PBEsol gives B$_{4}$Mn$_{3}$ (Immm, orthorhombic) a cell volume per atom of 7.8 Å³/atom. In the lab, it shows a volume of 8.24 Å³/atom (diffraction).
r2SCAN gives Ga$_{2}$NbV$_{2}$ (P4/mbm, tetragonal) a cell volume per atom of 14.9 Å³/atom.